HSE gives the (100) surface of Nb2Te3 (space group C2/m) (12.4 Å film) (remark: doubtful: it includes the strain energy of another functional's geometry) a surface energy σ of 0.01 J m-2.
PBEsol+D3(BJ) gives the (100) facet of zinc diphosphide (ZnP$_2$) (space group Pna2$_1$) (13.8 Å film) a conduction band minimum below the vacuum level of 3.67 eV.
r²SCAN gives antimony at the indium position (Sb$_\text{In}$) (6-fold site) in In3 Se4 (space group R$\bar{3}$m) (1 in 12) an electronic DOS in a window of about ±0.4 eV centered on the Fermi energy of 0.250 states/eV per atom.
r²SCAN predicts that germanium at the antimony position (Ge$_\text{Sb}$) (site 5 of 6) in Ga1 In1 Sb2 (space group Pm) (1 in 12) has an energy of substitution of 0.68 eV.
r2SCAN+rVV10 predicts that Br1 H1 Pb1 Se1 (space group C2/m) has a unit cell dimension a of 11.54 angstrom, a lattice parameter b of 4.338 angstrom and a unit cell dimension c of 9.093 angstrom.
HSE12s gives the (110) facet of Al5 Ni4 Ta1 (space group P4/mmm) (6.0 Å film) (remark: doubtful) an electronic DOS in a window of about ±0.2 eV centered on the Fermi energy of 0.429 states/eV per atom.
r2SCAN+SOC predicts that the (10$\bar{1}$0) facet of As3 Ca2 Pd6 (space group P$\bar{6}$2m) (18.9 Å film) (remark: doubtful: it includes the strain energy of another functional's geometry) has a surface energy σ of 0.91 J m-2.
When bulk Ta2Si (I4/mcm) is measured, the band gap is 0 eV (metallic, no gap). HSE gives the (100) facet of ditantalum silicide (Ta$_2$Si) (space group Pnma) (6.7 Å film) a computed E$_g$ of 0.00 eV.
r2SCAN+D3(BJ) gives As2Te3 (space group C2/m) a G$_{Hill}$ of 23.41 GPa, a Young's modulus (Voigt–Reuss–Hill average) of 57.33 GPa and a Poisson's ratio (Voigt–Reuss–Hill average) of 0.225.
GGA-PBEsol gives the (001) surface of Rh4Ni (space group Immm) (19.7 Å film) an electron work function of 4.87 eV.
GGA-PBEsol gives the (101) facet of Au4 Cu5 Ni1 (space group P4/mmm) (11.0 Å film) a surface energy σ of 1.61 J m-2.
HSE predicts that the (110) facet of xenotime-type holmium arsenate (5.0 Å film) has a conduction band minimum below the vacuum level of 3.48 eV.
HSEsol predicts that Mo1 Re2 Ti5 (space group Pmm2) has a computed E$_g$ of 0.00 eV.
DFT-LDA predicts that Ge5Si2C9 (space group Pm) has an electronic DOS in a window of about ±0.4 eV centered on the Fermi energy of 0.148 states/eV per atom.
Experiment gives bulk Bi3 Ni1 (Pnma) a band gap of 0 eV (a metal, no gap). DFT-LDA gives the (010) facet of Bi3 Ni1 (space group Pnma) (4.1 Å film) a computed E$_g$ of 0.00 eV.
HSE gives the (110) facet of Co2 Fe1 (space group C2/m) (6.8 Å film) (remark: doubtful: it includes the strain energy of another functional's geometry) a surface energy σ of 3.47 J m-2.
vdW-DF2 gives 1T-vanadium ditelluride an electronic DOS in a window of about ±0.4 eV centered on the Fermi energy of 0.826 states/eV per atom, a spin polarization ratio near the Fermi energy of 68.90 % and a max. atomic spin moment m$_s$ of 1.444 μB.
vdW-DF gives neutral gallium on the arsenic site (Ga$_\text{As}$) (site 4 of 4) in Al6 As4 Ga1 P3 (space group Imm2) (28-atom cell, from the pure elements) (remark: doubtful: it includes the strain energy of another functional's geometry) a ΔE$_f$ of 2.97 eV.
GGA-PBEsol gives arsenic at the silicon position (As$_\text{Si}$) (10-fold site) in molybdenum disilicide (MoSi$_2$) (space group Pnma) (1 in 16) an energy of substitution of 0.69 eV.
WC predicts that zinc at the thallium position (Zn$_\text{Tl}$) in In1 Na2 S4 Tl1 (space group P2/m) (1 in 4) (remark: doubtful: it includes the strain energy of another functional's geometry) has an energy of substitution of -0.04 eV.
LC-ωPBE predicts that neutral interstitial lanthanum (La$_\text{i}$) in At1 La1 Ni1 O6 (space group P312) (27-atom cell) has a computed largest gap near E$_F$ of 6.408 eV, a computed electronic gap between occupied and empty levels of 6.408 eV, a total magnetization of the cell of 3 μB and a max. atomic spin moment m$_s$ of 0.849 μB.
BEEF-vdW gives tin at the aluminum position (Sn$_\text{Al}$) in Al1 C2 Zr5 (space group P$\bar{6}$m2) (1 in 4) an electronic DOS in a window of about ±0.4 eV centered on the Fermi energy of 0.567 states/eV per atom.
vdW-DF-C09 predicts that titanium at the indium position (Ti$_\text{In}$) in Al1 Cu2 In1 S2 Se2 (space group P1) (1 in 4) has a total magnetization of the cell of 1 μB and a max. atomic spin moment m$_s$ of 0.988 μB.
r²SCAN gives Cu2 La2 O5 (space group C2/m) a smallest interatomic separation of 1.872 angstrom.